Calculated properties

[GFN1-xTB (tight binding)] Al4As3Sb in Pmm2, at 3 GPa: V/N = 21.7 Å³ per atom
[GGA-PBEsol] Ag2BeIBr3 in Cm: V/N = 29.5 Å³ per atom
[r²SCAN+D3(BJ)] Na4Fr4Te3Se in I4mm, +3% uniaxial strain along [110]: V/N = 39.7 Å³ per atom
[PET-MAD-S 1.6 (machine-learned potential)] orthorhombic zinc germanium nitride in Pna21, +2% uniaxial strain along [100]: V/N = 11.5 Å³ per atom; vs expt.: unstrained ZnGeN2 (Pna21): volume = 11.40 Å³/atom (diffraction)
[r²SCAN] ilmenite-type LiTaO3 in R-3: V/N = 11.2 Å³ per atom; vs expt.: LiTaO3 (R3c): volume = 10.56 Å³/atom (diffraction)
[PET-MAD-S 1.6 (machine-learned potential)] BaCaAg2As2 in C2/m: V/N = 24.9 Å³ per atom
[TM] TiCoPtGa in I-4m2: V/N = 13.4 Å³ per atom
[PET-MAD-S 1.6+D3(BJ) (machine-learned potential)] Ga4Al4TeSe7 in P3m1, +1% uniaxial strain along [11-20]: V/N = 25.4 Å³ per atom
[HSE12s] Zn3Si in P63/mmc: V/N = 15.9 Å³ per atom
[vdW-DF3-opt2] InPt6Ge in I-42m: V/N = 15.8 Å³ per atom
[rev-vdW-DF2] Sc2HfTe4 in Cmmm, +2% biaxial strain in the (001) plane: V/N = 28.6 Å³ per atom
[r²SCAN+SOC] Pd3Ga3Nb2 in C222: V/N = 15.6 Å³ per atom
[OFR2] InPd2W in P4/mmm: V/N = 16.0 Å³ per atom
[r²SCAN+SOC] WSi3C4 in Amm2: V/N = 11.1 Å³ per atom
[GGA-PBEsol] AuLiZr2 in P4/mmm: V/N = 18.3 Å³ per atom
[r²SCAN+SOC] Al3P2Sb in P-4m2: V/N = 23.2 Å³ per atom
[CHGNet 0.3.0 (machine-learned potential)] Zn2Ba3O5 in Immm: V/N = 17.4 Å³ per atom
[PET-OMat-S (machine-learned potential)] Mn4Zn3GaPb4 in Amm2 (remark: not the ground state): V/N = 19.5 Å³ per atom
[r²SCAN] cubic zirconium carbide, -3% biaxial strain in the (110) plane: V/N = 12.5 Å³ per atom; vs expt.: unstrained ZrC (Fm-3m): volume = 12.98 Å³/atom (298 K, diffraction)
[OFR2] GaMg3N in Pm-3m: V/N = 15.2 Å³ per atom
[GGA-PBEsol] K2CsTeH in P4/mmm: V/N = 33.5 Å³ per atom
[HSE] Hf2CSn MAX phase in P63/mmc: V/N = 17.3 Å³ per atom
[GFN1-xTB (tight binding)] Sn2Ge5C in R3m: V/N = 19.8 Å³ per atom
[r²SCAN] CaGe2O5 in P-1, +1% biaxial strain in the (100) plane: V/N = 11.5 Å³ per atom; vs expt.: unstrained CaGe2O5 (P-1): volume = 11.35 Å³/atom (diffraction)
[ωB97X] LaBaNO in R3m, +1.5% biaxial strain in the (10-10) plane: V/N = 20.7 Å³ per atom
[r²SCAN+rVV10] Mg3CdS4 in R3m, at 0.5 GPa: V/N = 22.9 Å³ per atom
[TM] Al3GaHf2 in R-3m: V/N = 16.6 Å³ per atom
[r²SCAN] Sn2AsSe in R-3m: V/N = 25.2 Å³ per atom
[HSE] RuKO3 in P4/mmm: V/N = 11.4 Å³ per atom
[r²SCAN] Ti2S in P63/mmc: V/N = 16.1 Å³ per atom; vs expt.: Ti2S (Pnnm): volume = 14.72 Å³/atom (diffraction)
[GGA-PBEsol] Zr3N4 (zirconium(IV) nitride) in C2/m (remark: doubtful: two programs disagree under PBEsol): V/N = 13.3 Å³ per atom; vs expt.: Zr3N4 (I-43d): volume = 10.94 Å³/atom (diffraction)
[BEEF-vdW] Zr3Se5Te in P3m1: V/N = 28.7 Å³ per atom